How well do first-principles methods describe PrCuS2 (P21/c)?

### Volume
| source | value | notes |
|---|---|---|
| r2SCAN+rVV10 | 19.98 Å³/atom | calculated |
| r²SCAN | 20.31 Å³/atom | calculated |
| experiment | 20.10 Å³/atom | diffraction |